Simulation summary

At the PBE0@PBE level, Li₄TaBiNb₂O₁₂ (R3) (uniaxially strained by +3% along [0001]) shows a computed minimum direct band gap of 4.262 eV. At the PBE+D3(BJ) level, Mo₃TaS₆Se₂ (P3m1) ((0001) biaxial strain, ε = -1.5%) shows an a-axis lattice constant of 3.172 Å, a c of 24.48 Å, a crystal density of 6.377 g/cm³, an average nearest-neighbor distance ⟨d_NN⟩ of 2.428 Å, a shortest Mo–neighbor distance in the first coordination shell of 2.392 Å and a maximum distance from Mo to its first-shell neighbors of 2.518 Å. At the GGA-PBEsol level, ordered Hf₀.₅Zr₀.₅GeO₄ (P4̄m2) shows a crystal density of 6.085 g/cm³, an average nearest-neighbor distance ⟨d_NN⟩ of 1.930 Å, an a-axis lattice constant of 3.815 Å, a c of 10.18 Å and a mean distance d_avg of the 6 nearest atoms from the Ge site of 1.928 Å. At the GGA-PBEsol level, SnSi₂Ge₃ (Imm2) ((001) biaxial strain, ε = -2.4%) shows an elastic strain energy of 11.44 meV/atom and a mean biaxial stress (tension positive) of -3.296 GPa. At the LAK level, the Au-In-Sn compound Au₂In₆Sn (P3̄m1) (P3̄m1 configuration, 17% heteroatomic pairs) (remark: doubtful) shows an average DOS within approximately ±0.4 eV of the Fermi level of 0.296 states/eV per atom. According to r2SCAN+D3(BJ), P-AuBr has a volume per atom of 27.5 Å³ per atom. Measurements on it find a volume of 28.02 Å³/atom (diffraction). According to GGA-PBEsol, O3-type NaCrS2 (R-3m) (-3% biaxial strain in the (0001) plane, other dimensions held) has a largest local magnetic moment (spin contribution) of 2.838 μ_B, an elastic strain energy of 19.20 meV/atom and a mean biaxial stress (tension positive) of -6.064 GPa. Measurements on unstrained NaCrS2 (O3-type layered, rhombohedral, R-3m) find an ordered moment of 3 μB (for Cr, quoted experimental value). According to GGA-PBEsol, a sheet of BiSbSTe2 (+3% biaxial strain in its plane) has an elastic strain energy of 13.46 meV/atom and a mean in-plane stress (σ_xx + σ_yy)/2 (negative in compression) of 2.280 N/m. At the PBEsol+D3(BJ) level, nordenskiöldine (CaB₂SnO₆) (P = 3 GPa) shows a volume per atom of 10.7 Å³ per atom. Experimentally, CaB2SnO6 (R-3) at ambient pressure has a volume of 10.96 Å³/atom (diffraction). According to r²SCAN, an atomically thin sheet of GeSb₂SeTe₃ (strained +3% along both in-plane axes) (remark: doubtful: the gap is so narrow that the bands may be crossed or inverted) has a computed minimum direct band gap of 0.408 eV. At the r²SCAN level, the Ir-Pt-Ni compound Ir₂PtNi (Pmmm) shows a volume per atom of 13.7 Å³ per atom. According to PBE+D3(BJ), InBN2 (R3) (at 2.5 GPa) has a computed E_gap of 0.00 eV. According to optB88-vdW, the Li-Mg-Bi compound LiMgBi (P4/nmm) has a compression modulus of 35 GPa. At the GGA-PBE level, the Pt-In-Sn compound Pt₃In₃Sn₂ (Pmm2) ((100) biaxial strain, ε = +1%) (remark: doubtful: the k-mesh, or the interpolation on it, may be too coarse) shows an a-axis lattice constant of 3.001 Å, a lattice parameter b of 8.711 Å, a c of 7.160 Å, a crystal density of 10.36 g/cm³, an average nearest-neighbor distance ⟨d_NN⟩ of 2.802 Å and a shortest In–neighbor distance in the first coordination shell of 2.789 Å. At the GGA-PBE level, Pd shows a compression modulus of 168 GPa. As measured, it has a bulk modulus of 181 GPa (fcc, 298 K). At the MACE-MPA-0+D3(BJ) (machine-learned potential) level, Hf₂ZrSi₃N₈ (P1) ((010) biaxial strain, ε = +1%) shows a volume per atom of 11.6 Å³ per atom. According to PBE0, LaBi2FeO6 (R3) (at 5 GPa) has a largest local magnetic moment (spin contribution) of 4.186 μ_B. At the GGA-PBE level, SbTe₄ (P4/mcc) (ε_biax = -2.25% in the (001) plane, all other strains zero) shows a mean biaxial stress (tension positive) of -2.422 GPa. According to PET-OMat-S (machine-learned potential), NbSiC₂ (Ima2) has a Voigt–Reuss–Hill shear modulus of 59.04 GPa, a Hill Young's modulus E_H of 159.9 GPa, a maximum zone-centre phonon frequency ω_max of the modelled cell of 726.8 cm^-1 and an energy relative to the ordered R3m structure of 52.77 meV/atom. At the GGA-PBEsol level, Pd2InAl3 (Fmm2) (-1% biaxial strain in the (100) plane) shows a volume per atom of 16.8 Å³ per atom. According to HSE06@PBE, zinc-blende AlP (F-43m) has a computed E_gap of 2.35 eV. Experiment gives AlP (F-43m) a band gap of 2.45 eV (zincblende, 298 K, indirect). According to GGA-PBEsol, the Pt-Ni-Cu-Al compound PtNi₃Cu₂Al₄ (P3m1) ((101̄0) biaxial strain, ε = +1%) has an average DOS within approximately ±0.2 eV of the Fermi level of 0.516 states/eV per atom, an elastic strain energy of 1.944 meV/atom and a mean biaxial stress (tension positive) of 2.325 GPa. According to r²SCAN, LaCu3Pt2 (P6/mmm) (-1.6% uniaxial strain along [1-100]) has an a-axis lattice constant of 5.192 Å, a c of 4.256 Å, a crystal density of 11.88 g/cm³, an average nearest-neighbor distance ⟨d_NN⟩ of 2.661 Å, a shortest Pt–neighbor distance in the first coordination shell of 2.599 Å and a maximum distance from Pt to its first-shell neighbors of 2.613 Å. According to r²SCAN, InGaAlP₃ (indium gallium aluminum phosphide) (Cm) (P = 4 GPa) has an orientationally averaged effective hole mass (harmonic average) of 0.302 m_0.